DFT results

| compound | space group | case | functional | result | experiment |
|---|---|---|---|---|---|
| Ba₂PbUO₆ | Fm3̄m | - | HSE06 | calculated min. direct gap 2.527 eV | - |
| BCl₃ | P6₃/m | at 8 GPa | PBEsol+D3 | calculated min. direct gap 3.706 eV | - |
| Ba₂In₂O₅ | C2/m | - | HSE06 | calculated min. direct gap 3.249 eV; median energy of optical excitations 9.524 eV | Ba2In2O5 (Ima2): optical gap 2.94 eV (at an unstated temperature, by diffuse reflectance spectroscopy, on a polycrystal) |
| ZrSn₃O₈ | Cm | - | HSE06 | calculated min. direct gap 3.828 eV | - |
| Zn₂Sc₂S₂Se₃ | P3̄m1 | on the lattice of Zn2Al2S2Se3 | LDA | calculated min. direct gap 0.470 eV | - |
| Pb₅GeO₈ | P1̄ | -1% biaxial strain in the (001) plane | LAK | calculated min. direct gap 2.889 eV | - |
| alpha-NbO₂ | - | at 6 GPa | CAM-B3LYP | calculated min. direct gap 4.535 eV | - |
| MgB₄ | Pnma | +2.4% biaxial strain in the (001) plane | r²SCAN | calculated min. direct gap 0.571 eV | - |
| F | Cmce | - | GW (G₀W₀@HSE06) | calculated min. direct gap 10.90 eV | - |
| In₃GaAl₂As₆ | C222 | - | AM05 | calculated min. direct gap 0.519 eV | - |
| Sr3CaO12 | C2 | +5.4% shear strain between [010] and [001] | GLLB-SC | calculated min. direct gap 4.847 eV | - |
| Sc₂SeO₅ | Aem2 | - | DD-RSH-CAM | calculated min. direct gap 6.231 eV | - |
| Mg4Nb2S9 | P63/m | - | HSE06 | calculated min. direct gap 2.443 eV | - |
| BaAs2F8 | C2/m | - | HSE06+D3 | calculated min. direct gap 6.200 eV | - |
| beta-CuCNS | R3m | - | DSH | calculated min. direct gap 4.824 eV | CuCNS (rhombohedral beta-CuCNS, R3m): smallest direct gap 3.84 eV (film, UV-vis absorption) |
| RbKOsO₂F₄ | Cm | at 12 GPa | GLLB-SC | calculated min. direct gap 2.665 eV | - |